How well do first-principles methods describe CaMnSn (P4/nmm)?

Volume. Calculations give 24.7 Å³/atom with DFT (PBE), 25.99 Å³/atom with hybrid DFT (HSE06), 24.61 Å³/atom with optPBE-vdW, 24.78 Å³/atom with r2SCAN+rVV10, 23.46 Å³/atom with DFT (PBEsol), 25.39 Å³/atom with PET-OMat-S (machine-learned potential) and 25.14 Å³/atom with DFT (r2SCAN). In the lab it is 25.16 Å³/atom (diffraction).

Lattice constant a. Calculations give 4.507 Å with DFT (r2SCAN). Experiment gives 4.484 Å (diffraction).

Lattice constant c. Calculations give 7.425 Å with DFT (r2SCAN). In the lab it is 7.507 Å (diffraction) and 7.499 Å (diffraction).